At the GGA-PBEsol level, PbGe7 [No. 146] shows a lowest Γ-point phonon frequency excluding acoustic modes (imaginary reported as negative) of 34.96 cm-1.
At the r²SCAN level, TiIrCu [No. 63] (pressure: 5 GPa) shows an electronic density of states near the Fermi level (within about 0.2 eV) of 0.331 states/eV per atom.
According to GGA-PBEsol, trilithium niobate [No. 139] (pressure: 6 GPa) (remark: without LO-TO splitting) has a highest Γ-point phonon frequency of 700 cm-1.
At the LDA level, Fe2CuAl3 [P4/mmm] (+1.5% uniaxial strain along [110], other dimensions held) shows a net spin moment of 0.04 Bohr magnetons per atom.
Experiment gives CuAlBr4 (P-42c) an optical gap of 4.39 eV (powder, diffuse reflectance onset). According to LDA, cuprous aluminum tetrabromide [No. 82] has a calculated smallest direct gap of 2.322 eV.
According to GGA-PBEsol, Ti2RuCu [No. 225] has an incompressibility of 187 GPa.
At the HISS level, MgMn2Au3 [No. 123] (remark: not the ground state) shows a net spin moment of 1.54 Bohr magnetons per atom.
When BeO (P63mc) is measured, the volume is 6.90 Å³/atom (diffraction). According to r²SCAN, zinc blende beryllium monoxide has a cell volume per atom of 6.9 Å³/atom.